DFT results

At the DFT (r2SCAN) level, monoclinic Cs2SiTe3 (space group C2/m) shows an atomic volume of 46 Å³ per atom.
According to r²SCAN+rVV10, tetragonal NaInBi2 (space group P4/mmm) has an atomic volume of 28 Å³ per atom.
At the DFT (r2SCAN) level, tetragonal NaPd3H2 (space group I4/mmm) shows an atomic volume of 11 Å³ per atom.
According to DFT (r2SCAN), LaNiSb2 (space group P4/nmm) has an atomic volume of 25 Å³ per atom.
At the DFT (PBEsol) level, NaYCu2O4 (space group P4/mmm) shows an atomic volume of 11 Å³ per atom.
At the DFT (r2SCAN) level, elpasolite Rb2KCoF6 shows an atomic volume of 16 Å³ per atom.
At the r²SCAN+rVV10 level, Rb2TeI2Cl4 (space group P-1) shows an atomic volume of 34 Å³ per atom.
Experiment gives LiBF4 (P3121) a volume of 12.67 Å³/atom (200 K, diffraction). At the DFT (r2SCAN) level, tetragonal lithium fluoroborate (space group I-4) shows an atomic volume of 15 Å³ per atom.
According to DFT (r2SCAN), ScPtGa5 (space group P4/mmm) has an atomic volume of 17 Å³ per atom.
At the DFT (PBEsol) level, cubic LiNiSb (space group F-43m) shows an atomic volume of 16 Å³ per atom.
At the r²SCAN+rVV10 level, Cs2PdClF3 (space group Amm2) shows an atomic volume of 25 Å³ per atom.
At the DFT (r2SCAN) level, rhombohedral aluminium sulphide (space group R-3c) shows an atomic volume of 17 Å³ per atom.
According to DFT (r2SCAN), rhombohedral BaTeS3 (space group R3m) has an atomic volume of 31 Å³ per atom.
At the DFT (r2SCAN) level, rhombohedral scandium(III) selenide (space group R-3) shows an atomic volume of 24 Å³ per atom.
At the DFT (r2SCAN) level, orthorhombic KSc2F7 (space group Cmmm) shows an atomic volume of 14 Å³ per atom.
At the DFT (r2SCAN) level, cubic hafnium phosphide (space group Fm-3m) shows an atomic volume of 18 Å³ per atom.
At the r²SCAN+rVV10 level, orthorhombic Cs2Se3S2 (space group P212121) shows an atomic volume of 34 Å³ per atom.
According to DFT (r2SCAN), tetragonal Cu2TeSe (space group P4mm) has an atomic volume of 21 Å³ per atom.
At the DFT (r2SCAN) level, monoclinic ZnIn2I4 (space group P21) shows an atomic volume of 40 Å³ per atom.
According to DFT (PBEsol), cubic Y3CdO (space group Pm-3m) has an atomic volume of 21 Å³ per atom.
According to DFT (r2SCAN), trigonal K3Lu(BO3)2 (space group P-3m1) has an atomic volume of 15 Å³ per atom.
At the r²SCAN+rVV10 level, monoclinic Ga2OSe2 (space group Cm) shows an atomic volume of 22 Å³ per atom.
At the hybrid DFT (HSE06) level, monoclinic Be2GeO4 (space group P21/c) shows an atomic volume of 9 Å³ per atom.
According to DFT (PBEsol), Na2SO4·H2O (space group Pmn21) has an atomic volume of 12 Å³ per atom.
According to DFT (r2SCAN), tetragonal Zr3Fe8Sn (space group P-4m2) has an atomic volume of 15 Å³ per atom.
At the DFT (r2SCAN) level, trigonal YCuCdP2 (space group P3m1) shows an atomic volume of 20 Å³ per atom.
At the DFT (PBEsol) level, tetragonal ScRhPdPb (space group I-4m2) shows an atomic volume of 17 Å³ per atom.
At the r²SCAN+rVV10 level, Zr2AsPo2 (space group R-3m) shows an atomic volume of 27 Å³ per atom.
At the DFT (r2SCAN) level, Hf2Ta5Pd (space group P4/mmm) shows an atomic volume of 18 Å³ per atom.
According to DFT (PBEsol), CaTl2Pb (space group I4/mmm) has an atomic volume of 28 Å³ per atom.
At the r²SCAN+rVV10 level, monoclinic CsBrF2 (space group C2/m) shows an atomic volume of 23 Å³ per atom.
According to r²SCAN+rVV10, cubic PtSbTe (space group P213) has an atomic volume of 24 Å³ per atom.